Simulation summary

Task: estimate the r2SCAN+D3(BJ) result for VO2 (Fmm2, #42).
Answer: magnetic moment 0.3 μB/atom

Task: estimate the MS-PBEl result for Y2Cu4As5 (I4/mmm) (+1.6% uniaxial strain along [110]).
Answer: density of states within about 0.4 eV of the Fermi level 0.297 states/eV per atom

Q: What does LDA (VWN) give for Hg3Ag (Pmm2)?
A: The density of states within about 0.2 eV of the Fermi level is 0.283 states/eV per atom and the mean Fermi velocity is 10.47 10⁵ m/s.

Q: What does MACE-MPA-0 (machine-learned potential) give for Co3BSn (Pm-3m, #221) (remark: without LO-TO splitting)?
A: The highest zone-center phonon is 582 cm-1.

Q: What does WC give for MoMnFeZn (F-43m, #216)?
A: The volume is 12 Å³/atom.

Task: estimate the rev-vdW-DF2 result for Sn3Pt2S7Se3 (P3m1) (remark: doubtful: the gap is so narrow that the bands may be crossed or inverted).
Answer: computed band gap 0.1 eV

Task: estimate the r2SCAN meta-GGA result for NiSi (P4/mmm).
Answer: volume 11 Å³/atom
Measurements on NiSi (Pnma) find a volume of 12.15 Å³/atom (diffraction).

Q: What does PET-OMAD-S (machine-learned potential) give for Sc4In2GaN7 (I4mm, #107)?
A: The volume is 11 Å³/atom.

Q: What does DFT (PBEsol) give for BaZnBiH (P3m1, #156) (fixed SrZnBiH cell)?
A: The bulk modulus is 59 GPa.

Task: estimate the r2SCAN+SOC result for Ba5Mg (Cmmm).
Answer: volume 56 Å³/atom

Q: What does r2SCAN+D3(BJ) give for C3H6N8O (P21/c, #14) (pressurized to 2 GPa)?
A: The computed smallest direct gap is 3.291 eV.

Q: What does r2SCAN+rVV10 give for Sn2PbS3 (I4/mmm)?
A: The formation energy is -0.6 eV/atom.

Task: estimate the PBEsol+SOC result for Hf2TeSe6 (P-31m, #162).
Answer: hole mass (harmonic mean over directions) 0.500 m_e

Q: What does r2SCAN meta-GGA give for SrPdAl (P-62m, #189)?
A: The volume is 22 Å³/atom.

Q: What does HSE06 hybrid DFT give for Fe7Pt (I4/mmm)?
A: The density of states within about 0.2 eV of the Fermi level is 0.345 states/eV per atom, the spin polarisation near the Fermi level is -32.86 % and the largest spin moment on one atom is 3.121 μB.

Task: estimate the DFT-LDA result for C6H6N2OTe2 (P21, #4).
Answer: hole mass (harmonic mean over directions) 1.748 m_e

Task: estimate the rVV10+SOC result for MnCoO4 (P21) (remark: doubtful).
Answer: density of states within about 0.4 eV of the Fermi level 0.513 states/eV per atom, largest spin moment on one atom 2.668 μB and largest orbital moment on one atom, in size 0.023 μB

Task: estimate the MS2 result for TaCoNiPt (F-43m, #216).
Answer: computed band gap 0.0 eV

Q: What does DFT-LDA give for HfSnPtSe6 (R3, #146)?
A: The electron effective mass is 1.07 m_e.

Q: What does PET-OMAD-S (machine-learned potential) give for ScTiP2 (P4/mmm, #123)?
A: The bulk modulus is 116 GPa.

Q: What does mBJ give for CsNbN2 (Fd-3m, #227)?
A: The onset of strong absorption (10 per μm) is 2.396 eV, the reflectance at 589 nm is 26.07 %, the refractive index at 589 nm is 3.084, the extinction coefficient at 589 nm is 0.095, the refractive index at 193 nm is 1.906 and the extinction coefficient at 193 nm is 1.086.

Q: What does DFT-LDA give for LiCd2InSe4 (I-42m, #121)?
A: The computed smallest direct gap is 0.949 eV.

Task: estimate the HSE06+D3(BJ) result for C5H4I2OS2 (C2/c).
Answer: volume 16 Å³/atom

Task: estimate the HSE06 hybrid DFT result for CsPo (Pbam, #55) (+2% (001) biaxial strain).
Answer: computed smallest direct gap 1.344 eV, energy relative to the unstrained cell 1.548 meV/atom and mean in-plane stress, positive in tension 0.313 GPa

Task: estimate the r2SCAN meta-GGA result for SrLaScO4 (I4mm).
Answer: formation energy -3.6 eV/atom

Task: estimate the DFT-LDA result for CeFeGe2 (Cmcm, #63).
Answer: formation energy -0.6 eV/atom

Task: estimate the DFT (PBEsol) result for Au5Cu3 (I4mm, #107).
Answer: lowest optical phonon at the zone centre (negative if imaginary) 60.06 cm⁻¹

Task: estimate the DFT (PBEsol) result for Ca4HgPb2 (R-3m, #166).
Answer: shear modulus (Hill average) 23.44 GPa, Young's modulus (Hill average) 57.32 GPa, elastic constant C11 67.04 GPa, elastic constant C12 19.31 GPa, elastic constant C13 17.78 GPa and elastic constant C33 66.30 GPa

Q: What does SCAN give for ZrTl2Ga (I4/mmm, #139) (remark: doubtful: it includes the strain energy of another functional's geometry)?
A: The formation energy is -0.1 eV/atom.

Q: What does DFT (PBEsol) give for ReNiSn (P-43m, #215) (pressurized to 15 GPa)?
A: The computed band gap is 0.0 eV.

Task: estimate the DFT (PBEsol) result for RbLi2LaCl6 (R-3, #148) (remark: doubtful).
Answer: hole mass (harmonic mean over directions) 1.629 m_e

Task: estimate the RPA@r2SCAN result for YHfPt2 (P4/mmm).
Answer: formation energy -1.1 eV/atom